Calculated properties

Formula, Space group, Method, Theoretical band gap [eV], experimental value
C26H10F2N4Se2, P-1, r2SCAN+rVV10, 0.41, -
monoclinic Bi(HF)(BF4)2F, #11, HSE06 hybrid DFT, 7.69, -
YAuSnSeS2, Cmcm, HSE06 hybrid DFT, 0.92, -
monoclinic TlFeCl4 (thallium iron chloride), #11, HSE06 hybrid DFT, 3.06, -
C24H24N10O8Zn, P-1, HSE06 hybrid DFT, 3.19, -
monoclinic CaMnCl6 (calcium manganese chloride), #5, HSE06 hybrid DFT, 1.94, -
In3TaO7, P-1, HSE06 hybrid DFT, 3.10, -
triclinic AgAs15 (silver arsenide), #2, HSE06 hybrid DFT, 0.98, -
tetragonal Ca4In3Ge (calcium indium germanide), #123, r2SCAN meta-GGA, 0.00, -
YNb3S6, P63/mcm, HSE06 hybrid DFT, 0.85, -
monoclinic Na3Sc2NpSe6 (sodium scandium neptunium selenide), #12, HSE06 hybrid DFT, 1.79, -
hexagonal intermetallic Mg15Ga, #187, r2SCAN meta-GGA, 0.00, -
TlYCu2F8, I422, HSE06 hybrid DFT, 3.87, -
trigonal U2N2S, #164, HSE06 hybrid DFT, 1.07, -
CaMgAg2Ga2, P-3m1, r2SCAN meta-GGA, 0.00, -
monoclinic intermetallic CaGa7, #12, r2SCAN meta-GGA, 0.00, -
cubic Rb4SrNp3O12 (rubidium strontium neptunium oxide), #229, r2SCAN+U, 2.37, -
tetragonal TlGdOSe, #129, HSE06 hybrid DFT, 1.27, -
orthorhombic Ag2ClF, #64, r2SCAN meta-GGA, 1.23, -
orthorhombic Y2OSe2, #72, HSE06 hybrid DFT, 1.27, -
TaBS, R-3m, HSE06 hybrid DFT, 0.00, -
triclinic AgPH2S4, #1, HSE06 hybrid DFT, 3.55, -
Y3FeAl3Ge2, P-62m, r2SCAN meta-GGA, 0.00, -
tetragonal KCd2GaO4 (potassium cadmium gallium oxide), #121, HSE06 hybrid DFT, 2.38, -
monoclinic K5EuMo4O16 (potassium europium molybdenum oxide), #10, HSE06 hybrid DFT, 3.16, -
tetragonal UOS, #129, HSE06 hybrid DFT, 0.89, -
cubic PbSnO3 (lead tin oxide), #227, HSE06 hybrid DFT, 0.00, "band gap = 2.8 eV (powder, UV-vis diffuse reflectance)"
Mn3AsO8, P63mc, r2SCAN+U, 0.00, -
Li2Ba2AsP, P-6m2, HSE06 hybrid DFT, 1.61, -
C8H10N16O5, C2/c, HSE06 hybrid DFT, 3.08, -
tetragonal intermetallic CaZn12, #139, r2SCAN meta-GGA, 0.00, -
monoclinic Mg3PuZr2N6 (magnesium plutonium zirconium nitride), #12, HSE06 hybrid DFT, 1.75, -